DFT results

Calculations on intermetallic WNi₂Pt₂ (C2/m, No. 12) with HSE06 yield an atomic volume of 13 Å³ per atom.

Calculations on PdNiAgIn2 (P3m1) (at 12 GPa) with PBEsol yield an atomic volume of 16 Å³ per atom.

With r2SCAN, we obtain for InAl3Sb4 (Pmm2) an atomic volume of 31 Å³ per atom.

With LDA, we obtain for InAl₆Sb₃As₄ (C2/m, No. 12) (at p = 2 GPa) an atomic volume of 20 Å³ per atom.

Calculations on Mg₃BAsO₃ (P6₃/mmc, No. 194) with PBEsol yield an atomic volume of 13 Å³ per atom.

Calculations on IrO₂ (iridium oxide) (P4₂/mnm, No. 136) with PBEsol yield an atomic volume of 11 Å³ per atom. In experiments on it, the volume is 10.68 Å³/atom (diffraction).

With LDA, we obtain for BaSe₂S (Cc, No. 9) (remark: doubtful: it relaxed to a cell whose proportions differ from the given one's by over 8%) an atomic volume of 29 Å³ per atom.

With PET-OMAD-S (machine-learned potential), we obtain for intermetallic CaRhZn (Imma, No. 74) an atomic volume of 18 Å³ per atom.